formula & symmetry & case & functional & remark & E_vac − E_VBM [eV] & expt. \\
\hline
aluminium arsenide & - & (110) face, 16.2-Å-thick slab & GGA-PBE & - & 5.31 & AlAs (F-43m): ionisation energy = 6 eV \\
zinc telluride & - & (110) face, 10.9-Å-thick slab & r2SCAN+D4 & - & 5.39 & ionisation energy = 5.76 eV ((110) face) \\
Sc2GaN3 & Cmc21 & (100) face, 10.7-Å-thick slab & GGA-PBEsol & - & 2.99 & - \\
ordered Mg0.2Zn0.8S & I-4 & (100) face, 8.6-Å-thick slab & PBEsol+D3 & - & 5.86 & - \\
chalcopyrite CuGaSe2 & I-42d & (110) surface, 6.0 Å film & HSE & - & 6.06 & - \\
tetragonal zirconium(IV) oxide & - & (100) face, 9.1-Å-thick slab & WC & - & 5.02 & - \\
silicon(IV) sulfide & - & sheet & GGA-PBEsol & - & 5.51 & - \\
GeSiCSn & P3m1 & (11-20) face, 3.7-Å-thick slab & AM05 & - & 4.66 & - \\
In2AlSb2As & Imm2 & (100) face, 6.6-Å-thick slab & HSE & - & 5.06 & - \\
hafnium(IV) silicate & Cmmm & (010) face, 13.1-Å-thick slab & GGA-PBE & - & 7.18 & - \\
Mo3SSe3Te2 & - & sheet & GGA-PBEsol & doubtful & 5.27 & - \\
ordered MgSe0.75Te0.25 & Cm & (010) face, 6.5-Å-thick slab & DFT-LDA & - & 6.08 & - \\